DFT results

| formula | symmetry | case | theory | remark | average volume per atom [Å³ per atom] | observed |
|---|---|---|---|---|---|---|
| YbMg₂ | P6₃/mmc | - | MACE-MPA-0 (machine-learned potential) | - | 28.0 | volume 28.33 Å³/atom (diffraction) |
| 1T-PtS₂ | - | biaxial ε∥ = -3.6%, (0001) plane | GFN1-xTB (tight binding) | - | 15.8 | unstrained PtS2 (P-3m1): volume 18.26 Å³/atom (diffraction) |
| ZrSi₄C₅ | R3m | - | DFT-PBE | - | 11.6 | - |
| AlB₃Sb₄ | Amm2 | - | DFT (LDA) | - | 23.5 | - |
| GaAl₄BN₆ | Cm | at 9 gigapascals | PET-OMat-S (machine-learned potential) | - | 9.6 | - |
| Ti3W3Ir2 | Pmm2 | -2.4% biaxial strain in the (001) plane | DFT-PBEsol | - | 14.7 | - |
| Mo₂V₂S₇Se | Pm | uniaxial strain ∥ [001]: -3% | PBE+D3(BJ) | - | 16.7 | - |
| TaW | Cmmm | - | DFT-PBE | - | 17.0 | - |
| ordered Zn₀.₅Cd₀.₅Te | P4̄m2 | at 1.5 gigapascals | DFT-PBEsol | - | 30.7 | - |
| hcp Pd | P63/mmc | - | DFT-PBEsol | - | 14.6 | Pd (Fm-3m): volume 14.71 Å³/atom (diffraction) |
| TiC | P6₃mc | - | DFT-r2SCAN | - | 11.1 | TiC (Fm-3m): volume 10.13 Å³/atom (diffraction) |
| Li3Al2 | R-3m | - | MACE-MPA-0 (machine-learned potential) | - | 15.9 | - |
| Rb₂MnS₂ | Ibam | - | DFT-r2SCAN | not the ground state | 30.0 | volume 29.44 Å³/atom (diffraction) |
| PtAgRhAl | Pmmm | - | AM05 | - | 14.5 | - |
| KYHf₂O₆ | Amm2 | - | SevenNet-0 (machine-learned potential) | - | 14.0 | - |
| KSn₄P₃O₁₂ | R3c | biaxial ε∥ = -1.2%, (0001) plane | DFT-PBE | - | 18.2 | unstrained KSn4P3O12 (R3c): volume 16.74 Å³/atom (293 K, diffraction) |
| CuAu-I-type PtMn | - | - | PET-OMat-S (machine-learned potential) | doubtful: it relaxed to a cell whose proportions differ from the given one's by over 8% | 15.0 | volume 13.79 Å³/atom (diffraction) |
| CaTiCl₅ | C2/c | uniaxial strain ∥ [001]: +0.75% | DFT-PBEsol | - | 25.7 | - |
| Ba₂SbTaO₆ | Fm3̄m | at 2.5 gigapascals | SevenNet-l3i5 (machine-learned potential) | - | 15.6 | - |
| cuprite-type Ag₂O | Pn3̄m | - | PET-OMAD-S (machine-learned potential) | - | 17.4 | volume 17.98 Å³/atom (diffraction) |
| Bi₂RuFeO₆ | R3 | uniaxial strain ∥ [0001]: +3.6% | MACE-MPA-0 (machine-learned potential) | - | 13.2 | - |
| KNbSe₃ | R3m | - | DFT-r2SCAN | - | 27.7 | - |
| NbO2 | R-3m | - | r2SCAN+rVV10 | - | 11.5 | NbO2 (I41/a): volume 11.72 Å³/atom (diffraction) |
| ordered AlAs₀.₅Sb₀.₅ | P4/mmm | - | DFT-r2SCAN | - | 21.0 | - |